{"compound": "rhombohedral La3FeBi", "space_group": "R3m", "system": "-1% equibiaxial strain in (0001)", "method": "DFT-PBEsol", "V/N [Å³ per atom]": 27.6}
{"compound": "tetragonal NaLaVO4", "space_group": "P4/nmm", "system": "uniaxial ε_[001] = -2.25%, ε⊥ = 0", "method": "DFT-r2SCAN", "remark": "not the ground state", "maximum site-projected spin moment [Bohr magnetons]": 0.762, "energy relative to the unstrained structure [meV per atom]": 3.379, "uniaxial stress (tension positive) [GPa]": -3.862}
{"compound": "orthorhombic Ti3VCN3", "space_group": "Pmm2", "method": "DFT-r2SCAN", "electron-phonon resistivity at 300 K [micro-ohm cm]": 45.2}
{"compound": "tetragonal LaNi2P2", "space_group": "I4/mmm", "system": "+2% equibiaxial strain in (001)", "method": "r²SCAN+SOC", "V/N [Å³ per atom]": 15.7, "measured": "unstrained LaNi2P2 (I4/mmm): volume 15.47 Å³/atom (diffraction)"}